First-principles data

## L12 SnPt3
DFT-LDA results
net moment: 0.00 μB/atom

## D03 Fe3Ge
r2SCAN meta-GGA results
net moment: 1.79 μB/atom
experiment: saturation moment per atom 1.323 μB (saturation magnetisation)

## TiLi2Br2Cl4 in No. 136
r2SCAN meta-GGA results
net moment: 0.00 μB/atom

## Nb12Ta7N20 in No. 187
DFT (PBEsol) results
net moment: 0.00 μB/atom

## WGa2 in P6222
r2SCAN meta-GGA results
net moment: 0.00 μB/atom

## YCoO3 in Pnma
r2SCAN+U results
net moment: 0.00 μB/atom

## SnNi6Sb in No. 59
r2SCAN meta-GGA results
net moment: 0.00 μB/atom

## Hf3O8Te in No. 147
r2SCAN meta-GGA results
net moment: 0.00 μB/atom

## GeSb2O6 in P312
r2SCAN+D4 results
net moment: 0.00 μB/atom

## Sr4Li4Sb3As in No. 194
r2SCAN meta-GGA results
net moment: 0.00 μB/atom

## HfLiCsTe3 in No. 63
r2SCAN+rVV10 results
net moment: 0.00 μB/atom

## PbHfB in No. 164
r2SCAN meta-GGA results
net moment: 0.00 μB/atom

## Cd27Te23Se4 in No. 216
r2SCAN+rVV10 results
net moment: 0.00 μB/atom

## Au3NiCa4 in No. 8
r2SCAN meta-GGA results
net moment: 0.00 μB/atom

## Zn2CaAsN in No. 63
r2SCAN meta-GGA results
net moment: 0.00 μB/atom

## SnGeO4 in No. 60
r2SCAN meta-GGA results
net moment: 0.00 μB/atom

## Cu3La2Ba10O6N6 in No. 71
DFT (PBEsol) results
net moment: 0.00 μB/atom

## Rh3RuCsGeAs2 in No. 65
r2SCAN meta-GGA results
net moment: 0.00 μB/atom

## CsZr2N3 in I4/mmm
HSEsol results
net moment: 0.00 μB/atom

## Bi3Sr8SbO18 in No. 2
r2SCAN meta-GGA results
net moment: 0.00 μB/atom

## TiLiSiO4 in No. 62
HSE06 hybrid DFT results
remark: the magnetic order is undecided
net moment: 0.00 μB/atom

## CuGeAsSe in No. 160
r2SCAN meta-GGA results
net moment: 0.00 μB/atom

## NiCo8LaSi4 in No. 140
r2SCAN meta-GGA results
net moment: 0.63 μB/atom

## ZnMgO2 in No. 156
HSE06 hybrid DFT results
net moment: 0.00 μB/atom